Calculated properties

HSE gives RuAsTe (space group P21/c) a theoretical smallest direct gap of 1.850 eV.
GGA-PBEsol predicts that Ni₄SeTe₃ (space group #160) has a volume of 20.9 Å³/atom.
SevenNet-l3i5+D3(BJ) (machine-learned potential) gives Ba4PBiO (space group I4mm) a volume of 34.9 Å³/atom.
MACE-MPA-0 (machine-learned potential) gives Cs3AuBr2 (space group I4/mmm) a shear modulus (Hill average) of 3.67 GPa, a Young's modulus (Hill average) of 9.59 GPa, an elastic constant C11 of 13.04 GPa, an elastic constant C12 of 8.41 GPa, an elastic constant C13 of 2.86 GPa and an elastic constant C33 of 20.61 GPa.
PET-OMat-S (machine-learned potential) predicts that AgHgInSe₃ (space group #8) has a formation energy of -0.34 eV/atom.
GGA-PBEsol gives CdMg₂S₃ (space group #9) a lowest optical phonon at the zone centre (negative if imaginary) of 52.63 cm⁻¹, a mean electronic relative permittivity of 4.718 and a long-wavelength refractive index (mean over directions) of 2.172.
PBEsol+SOC gives F₆MoZn (space group #148) a net magnetic moment of 0.25 μB/atom.
GGA-PBEsol gives Ba₂Ge₃Rh₂Si₃ (space group #5) (under uniaxial strain of -1.5% in the [001] direction) a density of states within about 0.2 eV of the Fermi level of 0.411 states/eV per atom, an energy relative to the unstrained cell of 1.791 meV/atom and a uniaxial stress, positive in tension of -1.895 GPa.
HSE predicts that TaRuNi4 (space group F-43m) has a theoretical band gap of 0.00 eV.
DFT-LDA predicts that Mo2RuIr5Al4 (space group I4/mmm) has a density of states within about 0.4 eV of the Fermi level of 0.329 states/eV per atom.
HSE gives CoGeMnZr (space group #216) (biaxial ε∥ = +1.5%, (001) plane) a density of 8.424 g/cm³, a mean distance to the nearest neighbour of 2.610 Å, a shortest distance from Zr to its first shell of neighbours of 2.610 Å, a longest distance from Zr to its first shell of neighbours of 2.610 Å and a strain normal to the (001) plane of -0.916 %.
MS2 predicts that AgGaIrRh (space group #216) (constrained to the IrRhZnGa lattice) has a theoretical band gap of 0.00 eV.
GFN1-xTB (tight binding) gives graphite (C) (space group #194) (under uniaxial strain of +1% in the [11̄00] direction) (remark: without LO-TO splitting) a highest zone-center phonon frequency of 1499 cm-1. In the lab, unstrained C (P63/mmc) shows a highest zone-centre phonon of 1338 cm⁻¹ (polycrystal, UV Raman).
MS2 predicts that Al₅Ga (space group #65) (constrained to the Al₅Si lattice) has a density of states within about 0.2 eV of the Fermi level of 0.374 states/eV per atom.
PBEsol+DMFT gives TiAl3-type Ga₃Nb a theoretical band gap of 0.00 eV.
r2SCAN+SOC gives Ti2Ge (space group P4/nmm) a volume of 16.2 Å³/atom.
MGGAC predicts that NO₂SrTa (space group #108) has a mean electron effective mass of 0.56 m_e.
r²SCAN predicts that InGa3Al2As6 (space group Pmm2) has a shear modulus (Hill average) of 42.58 GPa, a Young's modulus (Hill average) of 106.4 GPa, a Poisson's ratio (Hill average) of 0.249, a Vickers hardness (empirical estimate) of 6.430 GPa and a longitudinal speed of sound in a polycrystal of 5.136 km/s.
PBEsol+D3(BJ) gives AsCaClMg (space group #166) (remark: doubtful: it relaxed to a cell whose proportions differ from the given one's by over 8%) a theoretical smallest direct gap of 2.525 eV.
GGA-PBEsol predicts that O₂SSc₂ (space group #164) has a volume of 13.2 Å³/atom. Experiment gives O2SSc2 (P63/mmc) a volume of 13.43 Å³/atom (diffraction).
r²SCAN gives InKSe₂ (space group #119) a density of 4.370 g/cm³, a mean distance to the nearest neighbour of 2.825 Å, a lattice constant a of 4.058 Å, a lattice constant c of 14.40 Å and a mean distance from the Se site to its 2 nearest neighbours of 2.609 Å.
optB88-vdW gives ScHfMo4 (space group F-43m) a density of states within about 0.2 eV of the Fermi level of 0.771 states/eV per atom, a shear modulus (Hill average) of 56.82 GPa, a Young's modulus (Hill average) of 154.5 GPa, an elastic constant C11 of 241.6 GPa, an elastic constant C12 of 154.8 GPa and an elastic constant C44 of 68.07 GPa.
DFT-LDA gives Ag₃GaIn₂Pd₃Pt₃ (space group #35) a volume of 15.6 Å³/atom.
r²SCAN predicts that O₂W (space group #225) (biaxial ε∥ = -0.5%, (001) plane) (remark: without LO-TO splitting) has a highest zone-center phonon frequency of 562 cm-1.
DFT-LDA predicts that AlAsNa₃P (space group #12) has a formation energy of -0.53 eV/atom.
r²SCAN gives InAl2As3 (space group Pmn21) a hole mass (harmonic mean over directions) of 0.362 m_e, a shear modulus (Hill average) of 39.14 GPa, a Young's modulus (Hill average) of 98.86 GPa, a Poisson's ratio (Hill average) of 0.263 and a Vickers hardness (empirical estimate) of 5.909 GPa.
r2SCAN+rVV10 predicts that B₄TiV (space group #191) (1/1 SL) has a volume of 8.1 Å³/atom.
MVS predicts that CaF₆K₂Mg (space group #225) (remark: doubtful) has a hole mass (harmonic mean over directions) of 3.350 m_e.
RS-DDH+SOC predicts that Cs₃RbSe₂ (space group #115) has a theoretical band gap of 3.51 eV.
r²SCAN gives CsF₆KZr (space group #149) an elastic Debye temperature of 171.2 K.
HISS gives CaF₆NaRb₂ (space group #225) (P = 9 GPa) (remark: without LO-TO splitting) a highest zone-center phonon frequency of 526 cm-1.
r2SCAN+SOC predicts that C₃Mo₄ (space group #65) has a formation energy of -0.06 eV/atom.